Simulation summary

Gd2Ir2O7 (space group Fd-3m); r2SCAN; volume: 12.2 Å³/atom
Bi4Se3S3 (space group Pmc21); r2SCAN+rVV10; volume: 26.6 Å³/atom
brown phase BaNd2CuO5; r2SCAN; volume: 14.6 Å³/atom [expt.: volume 14.49 Å³/atom (diffraction)]
Sb8Se3 (space group #166); r2SCAN+rVV10; volume: 29.2 Å³/atom